Calculated properties

According to MACE-MPA-0 (machine-learned potential), InSn3 in I-42d has an energy of formation of 0.03 eV per atom.
According to DFT (PBEsol), AgSc4AlSe8 in P-42m (uniaxial [100] strain of +1.2%) has a volume of 27.6 Å³ per atom.
According to MACE-MPA-0 (machine-learned potential), ZrSc5Ru8In2 in P2/m has a volume of 16.8 Å³ per atom.
At the DFT-LDA level, Ag2CdSiTe4 in Ama2 shows a density of states within about 0.4 eV of the Fermi level of 0.373 states/eV per atom.
At the optB88-vdW level, NbAu3 in Pmmn shows a volume of 17.8 Å³ per atom.
According to DFT (PBEsol), TiCu3 in Pm-3m has a bulk modulus of 144 GPa.
At the GW (G₀W₀@PBEsol) level, In3Al2P5 in R3m (-3% biaxial strain parallel to (11-20)) shows a theoretical band gap of 1.13 eV. Experiment gives In3Al2P5 (alloy, P63mc) a band gap of 2.23 eV (nanostructure, 300 K, photoluminescence).
At the MS-PBEl level, AmCl3 in P63/m (remark: doubtful) shows a density of states within about 0.2 eV of the Fermi level of 1.824 states/eV per atom and a spin polarisation near the Fermi level of 100 %.
According to PET-MAD-S 1.6 (machine-learned potential), Ga2B3N5 in Cm (-1.5% biaxial strain parallel to (010)) has an energy relative to the unstrained cell of 8.424 meV/atom and a mean in-plane stress, positive in tension of -11.65 GPa.
According to GLLB-SC, Pb2ZnWO6 in I4/m (external pressure of 12 GPa) has a theoretical smallest direct gap of 4.118 eV.
According to DFT (PBEsol), BaGa2HfO6 in R-3 has a mean electron mass of 0.40 electron masses.
According to DFT-LDA, Na5CuN2 in I4/mmm (uniaxial [001] strain of +1%) has a density of states within about 0.2 eV of the Fermi level of 0.392 states/eV per atom, an energy relative to the unstrained cell of 0.710 meV/atom and a uniaxial stress, positive in tension of 1.182 GPa.
According to r2SCAN meta-GGA, Ce2STeH2 in P-3m1 has a net moment of 0.33 μB per atom.
At the r2SCAN meta-GGA level, YAg2Ga2 in I4/mmm shows a volume of 19.5 Å³ per atom.
According to PET-MAD-S 1.6 (machine-learned potential), NbZn2Sn in P4/mmm (remark: without LO-TO splitting) has a top optical phonon of 211 cm⁻¹.
According to DD-PBE0, CuPN2 in I-42d (-0.8% biaxial strain in the (100) plane) has a theoretical smallest direct gap of 3.544 eV.
At the DFT (PBEsol) level, Ag4SeF2 in P2/m shows a density of states within about 0.2 eV of the Fermi level of 0.139 states/eV per atom and an energy relative to the I4/mmm structure of -112.0 meV/atom.
At the r2SCAN meta-GGA level, CoN in P-6m2 shows a theoretical band gap of 0.00 eV.
According to HSE06 hybrid DFT, a sheet of Bi2O2ClBr (-1% biaxial strain in its plane) has a theoretical band gap of 3.55 eV.
According to B3LYP, Hg8Te3Se5 in Cm has a theoretical band gap of 0.72 eV.
According to rVV10, Mg4S2I3Br in Cm (in the unit cell of Mg4Se2I3Br) (remark: doubtful) has a mean electron mass of 0.43 electron masses.
According to r2SCAN meta-GGA, Co4PtPd2Ni3 in P4mm (at 15 GPa) has a net moment of 1.06 μB per atom.
At the SevenNet-l3i5 (machine-learned potential) level, PbSnSTe in R3m (remark: without LO-TO splitting) shows a top optical phonon of 212 cm⁻¹.
At the WC level, Mn2Mo2Cr3Ru in Pmmm (at 6 GPa) (remark: doubtful) shows a theoretical band gap of 0.00 eV.
At the rev-vdW-DF2 level, NiGeTe2 in P4/nmm shows an energy of formation of 0.06 eV per atom.
At the r2SCAN+D3(BJ) level, C12H16Cl2AuN4O2 in P-1 (+0.8% biaxial strain parallel to (001)) shows an energy relative to the unstrained cell of 0.073 meV/atom and a mean in-plane stress, positive in tension of 0.147 GPa.
According to r2SCAN meta-GGA, beta-NiMn (+0.5% biaxial strain parallel to (001)) has a net moment of 2.42 μB per atom.
According to r2SCAN meta-GGA, Cs2HfF4Br2 in C2/m (+2% biaxial strain parallel to (001)) has a lattice constant a of 14.70 Å, a lattice constant b of 6.543 Å, a lattice constant c of 5.418 Å, a density of 4.336 g/cm³, a mean distance to the nearest neighbour of 2.363 Å and a shortest distance from F to its first shell of neighbours of 1.974 Å.
At the rSCAN level, Zn9Te2SeC9 in P-62m shows a density of states within about 0.4 eV of the Fermi level of 0.298 states/eV per atom.
According to r2SCAN+D3(BJ)-ATM, RbF in R3m (remark: doubtful) has a hole mass (harmonic mean over directions) of 3.552 m_e.
At the rev-vdW-DF2 level, Sn2Mg2SeTe3 in P3m1 shows a volume of 36.3 Å³ per atom.
At the HSE06 hybrid DFT level, UCuSb2 in P4/nmm shows a density of states within about 0.2 eV of the Fermi level of 0.387 states/eV per atom, a spin polarisation near the Fermi level of 54.52 % and a largest spin moment on one atom of 2.247 μB.